Computed values

We ran optB88-vdW on CoCO3 (space group R-3c, rhombohedral) and found that its aggregate shear modulus is 55.7 GPa, its polycrystalline Young's modulus E is 146 GPa, its aggregate Poisson's ratio is 0.309, its c11 is 243 GPa, its c12 is 112 GPa and its c13 is 80.6 GPa.

We ran revPBE on the beryllium aluminum oxide BeAl2O4 (space group Pnma, orthorhombic) and found that its aggregate shear modulus is 140 GPa, its polycrystalline Young's modulus E is 343 GPa, its aggregate Poisson's ratio is 0.221, its c11 is 385 GPa, its c12 is 111 GPa and its c13 is 92.1 GPa. In experiments on BeAl2O4 (Pnma), the shear modulus is 158.58 GPa (olivine, 298 K, Hill average from single-crystal constants, ultrasonic pulse), the Young's modulus is 446 GPa and the Poisson's ratio is 0.3.

When TeI4 (space group I41/amd) is calculated with DFT (PBE), the cell volume per atom is 51.2 A^3/atom.

When tetragonal KO2 is calculated with LAK, the magnetic moment is 0.33 μB/atom.

We ran optB86b-vdW on LaTi2Al20 intermetallic (space group Fd-3m, cubic) and found that its longitudinal velocity of sound is 7.21 km/s, its transverse acoustic velocity is 4.38 km/s and its Θ_D is 557 K.

When α-Cr2O3 is calculated with PET-OMATPES (a learned potential that was trained on r²SCAN), at its own relaxed structure and not DFT's, the cell volume per atom is 9.8 A^3/atom. Experimentally, Cr2O3 (R-3c) has a volume of 9.62 Å³/atom (diffraction).

We ran rVV10 on BiVO2(SeO3)2 (space group P2_1/c, monoclinic) and found that its formation energy from the elements is -1.46 eV per atom.

We ran BEEF-vdW on the rubidium cobalt fluoride RbCoF3 (space group Pm-3m, cubic) and found that its spin moment of cobalt is 2.57 μB. Experiment gives RbCoF3 (phase not stated) an ordered moment of 3 μB (for Co, 4.2 K).

When the strontium gallium sulfide SrGa2S4 (space group Fddd, orthorhombic) is calculated with BLYP, the cell volume per atom is 25.8 A^3/atom.

We ran r²SCAN+rVV10 on the lead bismuth sulfide PbBi2S4 (space group Pnma, orthorhombic) and found that its c33 is 77.7 GPa, its c44 is 39.3 GPa and its c66 is 23.9 GPa.

When spinel LiTi2O4 (space group Fd-3m) is calculated with optB88-vdW, the spin moment of titanium is 0.00 μB.

We ran revPBE+D3 on CdCl2-type MnCl2 (remark: D3 may have made this false) and found that its spin moment of manganese is 4.34 μB.